Calculated properties

According to DFT-LDA, a nanosheet of α-SeSn (2 layers) has an ionization energy of 4.61 eV. When SeSn (orthorhombic (GeS-type, Pnma)) is measured, the ionisation energy is 4.92 eV ((100) face, XPS secondary cut-off). According to PBEsol+D3(BJ), a nanosheet of BiSbSeTe2 in C2/m (1 layer) has a calculated smallest direct gap of 1.111 eV. According to GGA-PBEsol, NW(10-10) in P6_3mc (10.0 Å film) (remark: doubtful: the cells may differ in a second way, such as a distortion that only some of them made, so their differences needn't come from the stated change) has a work function of 4.90 eV. In the lab, NW (phase not stated) shows a work function of 5 eV. At the MACE-MPA-0 (machine-learned potential) level, ordered Sn0.5Ge0.5O2(100) in Cmmm (13.1 Å film) shows a surface energy of 0.95 J/m². At the r2SCAN meta-GGA level, the (001) surface of Ge in P43212 (5.3 Å film, hydrogen-capped) shows an electron affinity of 3.26 eV. At the HSE06@PBE level, MgO3Si(100) in C2/m (5.2 Å film) shows an electron affinity of 3.18 eV. According to r2SCAN meta-GGA, neutral interstitial O in CGe3Si2 in P3m1 (24-atom cell, from the pure elements) has a formation energy of -3.51 eV. At the MACE-MPA-0 (machine-learned potential) level, a neutral vacant Na site in NaO2Sb in C2/c (32-atom cell, from the pure elements) shows a formation energy of 2.00 eV. At the GGA-PBE level, a neutral vacant Ge site in beta-Ge3N4 in P6_3/m (28-atom cell, Ge-rich) (remark: doubtful: it includes the strain energy of another functional's geometry) shows a formation energy of 8.64 eV. According to DFT-LDA, a sheet of Ga8TeSe3S4 (remark: doubtful) has an ionization energy of 6.08 eV. At the PBE0@PBE level, a sheet of orthorhombic GeS in Pnma (1 layer) shows a calculated smallest direct gap of 3.157 eV. Experimentally, bulk GeS (Pnma) has a smallest direct gap of 1.59 eV (single crystal, 295 K, photoreflectance). At the PET-OMat-S (machine-learned potential) level, La at the Mg position (site 2 of 3) in ordered Mg0.375Zn0.625O in Pm (1 in 6) shows a substitution energy of -0.24 eV. At the optB88-vdW level, B2 AlPd shows a density of states within about 0.2 eV of the Fermi level of 0.303 states/eV per atom and a mean Fermi velocity of 10.93 10⁵ m/s. At the GGA-PBE level, rutile-type O2Si(100) (10.6 Å film) shows a surface energy of 0.98 J/m². As measured, O2Si (amorphous) has a mean surface energy of 0.26 J/m² (296 K, total surface energy, anhydrous, heat of solution). At the r2SCAN meta-GGA level, a neutral vacant Ta site (site 1 of 2) in N2TaW in Pmm2 (24-atom cell) shows a mean outward shift of the defect site's first shell of neighbours of 0.093 Å and a largest shift of a host atom of 0.123 Å. According to optB88-vdW, ordered W0.5Mo0.5S2 in Pmma has a calculated smallest direct gap of 1.440 eV. Experiment gives W0.5Mo0.5S2 (alloy, P63/mmc) a smallest direct gap of 1.92 eV (80 K, reflectance). At the rev-vdW-DF2 level, ordered InAs0.5Sb0.5(100) in Pmn2_1 (4.5 Å film) (remark: doubtful: it includes the strain energy of another functional's geometry) shows a surface energy of 0.44 J/m². At the GGA-PBEsol level, ordered W0.4Mo0.6(100) in C2/m (19.2 Å film) shows a mean distance to the nearest neighbour of 2.644 Å, a distance between the film's outermost nuclei of 17.59 Å and a shortest distance between two atoms of 2.503 Å. According to r²SCAN+SOC, Rb at the Ba position in BaPtSi3 in I4mm (1 in 5) has a density of states within about 0.4 eV of the Fermi level of 0.320 states/eV per atom. At the r2SCAN meta-GGA level, a neutral vacant Se site in a sheet of GeSe (36-atom cell) shows a calculated widest gap near the Fermi level of 0.634 eV and a calculated gap between filled and empty levels of 0.634 eV. At the GGA-PBEsol level, hexagonal MoP(11-20) (6.4 Å film) shows a mean distance to the nearest neighbour of 2.391 Å, a distance between the film's outermost nuclei of 5.045 Å and a shortest distance between two atoms of 2.358 Å. At the GGA-PBE level, Cu2Sb(001) in P4/nmm (18.4 Å film) shows a surface energy of 0.46 J/m². At the RPBE level, GeO8Pb2Si in I-4 (remark: doubtful: it includes the strain energy of another functional's geometry) shows a formation energy of -1.06 eV per atom. At the GGA-PBE level, CaO2TeTi(11-20) in P3m1 (5.5 Å film) shows an electron affinity of 3.53 eV.